r²SCAN predicts that AgSbS2 (space group R3m) has a volume of 25.7 Å³ per atom. Experiment gives AgSbS2 (C2/c) a volume of 23.17 Å³/atom (diffraction).
PBEsol predicts that HfO4V (space group P4/mmm) (at 3 GPa) has a volume of 9.5 Å³ per atom.
GFN1-xTB (tight binding) predicts that PtRu9 (space group P-6m2) (at 1.5 GPa) has a volume of 14.4 Å³ per atom.
SevenNet-0 (machine-learned potential) gives AlLuO3 (space group P-3m1) a volume of 10.7 Å³ per atom.
PET-OMat-S+D3(BJ) (machine-learned potential) gives Ba2BiSbO6 (space group Fm-3m) (+2.4% biaxial strain in the (001) plane) a volume of 16.6 Å³ per atom. In experiments on unstrained Ba2BiSbO6 (Fm-3m), the volume is 15.79 Å³/atom (diffraction).
GFN1-xTB (tight binding) gives Al4P2AsSb (space group Pmm2) (at 2 GPa) a volume of 21.6 Å³ per atom.
PET-OMAD-S+D3(BJ) (machine-learned potential) predicts that ordered Mg0.5Zn0.5Se (space group R3m) (-1.5% [0001] uniaxial strain) has a volume of 23.3 Å³ per atom.
PBE gives hcp Sn (space group P6_3/mmc) a volume of 27.6 Å³ per atom. As measured, Sn (I41/amd) has a volume of 27.05 Å³/atom (diffraction).
LDA predicts that Sc3InN4 (space group P4/mmm) has a volume of 11.2 Å³ per atom.
MACE-MPA-0 (machine-learned potential) predicts that BCRu (space group P-6m2) (remark: doubtful: it relaxed to a cell whose proportions differ from the given one's by over 8%) has a volume of 8.5 Å³ per atom.
r²SCAN predicts that AlGa5Sb6 (space group P3m1) (ε_biax = -1.5% in the (11-20) plane) has a volume of 28.3 Å³ per atom.
MACE-MPA-0 (machine-learned potential) predicts that NbO10Ta2V (space group Pm) has a volume of 13.9 Å³ per atom.
optB88-vdW predicts that Cd (space group R-3m) has a volume of 22.3 Å³ per atom. In experiments on Cd (P63/mmc), the volume is 21.59 Å³/atom (diffraction).
PBEsol predicts that CaO6PbTi2 (space group P4/mmm) has a volume of 11.7 Å³ per atom.
rev-vdW-DF2 gives SnMoSe4 (space group P-6m2) a volume of 22.9 Å³ per atom.
MACE-MPA-0 (machine-learned potential) predicts that B2 MgSc (space group Pm-3m) has a volume of 23.2 Å³ per atom.